formula	symmetry	case	method	remark	highest zone-center phonon [cm-1]	experimental value
W2SSe3	P-6m2	-	PBE+D3(BJ)	without LO-TO splitting	413	-
orthorhombic LaCrGe2	#63	-	PET-OMat-S (machine-learned potential)	without LO-TO splitting	264	-
NiCo2B	Pnma	-	MACE-MPA-0 (machine-learned potential)	without LO-TO splitting	621	-
trigonal HfSSe	#156	+1.5% [1-100] uniaxial strain, lateral dimensions fixed	PBE+D3(BJ)	without LO-TO splitting	299	-
Hg4TeSe3	P-43m	-	PET-OMAD-S (machine-learned potential)	without LO-TO splitting	161	-
orthorhombic InS	#58	-	DFT-PBEsol	without LO-TO splitting	318	highest zone-centre phonon = 317.6 cm⁻¹ (single crystal, 300 K, Raman scattering)
monoclinic CoPdNi2Si8	#8	-	PET-OMat-S (machine-learned potential)	without LO-TO splitting	391	-
3R-MoS2	-	biaxial ε∥ = +2.25%, (0001) plane	MACE-MPA-0+D3(BJ) (machine-learned potential)	without LO-TO splitting	465	unstrained MoS2 (P63/mmc): highest zone-centre phonon = 470 cm⁻¹ (300 K, infrared reflectivity)
Ge3Si	R3m	-	GFN1-xTB (tight binding)	without LO-TO splitting	322	-
PbSO4	Pmn21	-	DFT-PBE	without LO-TO splitting	1065	PbSO4 (Pnma): highest zone-centre phonon = 1157 cm⁻¹ (Raman)
rhombohedral SnSi4C5	#160	-	PET-OMat-S (machine-learned potential)	without LO-TO splitting	903	-
tetragonal NiSe	#131	+3% [001] uniaxial strain, lateral dimensions fixed	PET-OMat-S (machine-learned potential)	without LO-TO splitting	282	-
trigonal TaSiC2	#156	-	PET-OMAD-S (machine-learned potential)	without LO-TO splitting	800	-
rhombohedral ScSbSe2Te	#160	-	PET-OMat-S+D3(BJ) (machine-learned potential)	without LO-TO splitting	249	-
trigonal InGaAlSb3	#156	-	r²SCAN+D3(BJ)	without LO-TO splitting	322	-
orthorhombic Ge3HfF10	#47	-	SevenNet-0 (machine-learned potential)	without LO-TO splitting	511	-